## VGe₂Sb in No. 160
PET-OMAD-S (machine-learned potential) results
lowest optical phonon at the zone centre (negative if imaginary): 87.86 cm⁻¹

## CaMg3O4 in Pm-3m
MACE-MPA-0 (machine-learned potential) results
volume: 11.0 Å³/atom

## Te₃Se in No. 229
LAK results
density of states within about 0.4 eV of the Fermi level: 0.558 states/eV per atom

## germanium nitride in No. 220, oxygen at the nitrogen position, 1 in 16
PBE+D3(BJ) results
substitution energy: -0.47 eV

## ordered W₀.₅Mo₀.₅Si₂ in No. 11, (010) surface, 4.5 Å film
rSCAN results
density of states within about 0.2 eV of the Fermi level: 0.548 states/eV per atom

## gamma-gallium selenide, atomically thin sheet, 3 layers
LDA results
remark: doubtful
ionization energy: 5.34 eV
expt.: GaSe (P-6m2): ionisation energy = 5.4 eV (ultraviolet photoemission in ultrahigh vacuum)

## ordered MoSSe₀.₅Te₀.₅, iron at the molybdenum position (next to 3 S, 2 Se and 1 Te) in a sheet, 25% Fe
PBE results
net spin moment of the cell: 2 μB
largest spin moment on one atom: 1.906 μB

## LaFeSi, film, in (100) orientation,, about 8 Å thick (on the ordered crystal's own axes), with Li for the outermost La
PBEsol results
work function: 4.02 eV

## ZnTe in F-43m, Cl substituting for Te, 1 in 16
MACE-MPA-0 (machine-learned potential) results
substitution energy: -0.33 eV

## PdS2 in Pbca, neutral Pd interstitial, 24-atom cell, S-rich
LDA results
formation energy: 2.37 eV

## Hf₂TiCN₂ in No. 164, neutral titanium vacancy, 24-atom cell, from the pure elements
LDA results
remark: doubtful: it includes the strain energy of another functional's geometry
formation energy: 4.42 eV

## Mg2C2O3S3 in C2, N substituting for O (3-fold site), 1 in 9
r2SCAN results
net spin moment of the cell: 1 μB
largest spin moment on one atom: 0.438 μB

## ordered Sn₀.₅Si₀.₅C in No. 156, (112̄0) surface, 8.4 Å film
PBE+D3(BJ) results
remark: doubtful: it includes the strain energy of another functional's geometry
surface energy: 1.97 J/m2

## LaLuSc₂Al₄O₁₂ in No. 12
PBE results
remark: doubtful
mean electron effective mass: 0.50 m_e

## Heusler LiAg2In in Fm-3m, Mg substituting for Ag, 1 in 16
vdW-DF-C09 results
density of states within about 0.4 eV of the Fermi level: 0.288 states/eV per atom

## B3As2Sb in Imm2, Ge substituting for As, 1 in 10
PBE results
remark: doubtful: it includes the strain energy of another functional's geometry
substitution energy: 0.80 eV